Computed values

We ran DFT (PBE) on Ba2LaCu3O7 (space group Pmmm) (-3% biaxial strain in the (001) plane) and found that its theoretical band gap is 0.00 eV.
When La2FeTiO6 (space group P4/mmm, #123) (fixed La2FeAlO6 cell) is calculated with DFT (PBE) (remark: doubtful), the net magnetic moment is 0.22 μB per atom.
In the lab, unstrained CuGaO2 (rhombohedral delafossite, R-3m) shows a highest zone-centre phonon of 729 cm⁻¹ (Raman spectroscopy). When 2H-copper gallium oxide (space group P6_3/mmc, #194) (under biaxial strain of +0.8% in the (0001) plane) is calculated with DFT (PBE) (remark: without LO-TO splitting), the highest zone-center phonon frequency is 713 cm⁻¹.
We ran DFT (PBEsol) on nickel monoxide (space group R-3m, #166) (+1.5% uniaxial deformation along [11-20]) and found that its net magnetic moment is 0.00 μB per atom.
When GaAlNAs (space group P3m1, #156) (under biaxial strain of -1.6% in the (0001) plane) is calculated with RPBE, the density of states within about 0.2 eV of the Fermi level is 0.147 states/eV per atom.
We ran r2SCAN+rVV10 on a sheet of TiMoTe4 (+2% uniaxial strain along a shortest lattice vector) and found that its density of states within about 0.2 eV of the Fermi level is 0.670 states/eV per atom.
We ran PET-OMAD-S (machine-learned potential) on CaMg14Ta (space group P-6m2, #187) and found that its shear modulus (Hill average) is 19.96 GPa, its Young's modulus (Hill average) is 51.17 GPa, its elastic constant C11 is 67.42 GPa, its elastic constant C12 is 36.03 GPa, its elastic constant C13 is 15.89 GPa and its elastic constant C33 is 81.56 GPa.
Experiment gives AgSbS2 (phase not stated) a formation enthalpy of -103 kJ/mol, or -0.267 eV/atom (298 K, EMF). We ran MACE-MPA-0 (machine-learned potential) on silver antimony sulfide (space group R-3m, #166) and found that its formation energy is -0.15 eV per atom.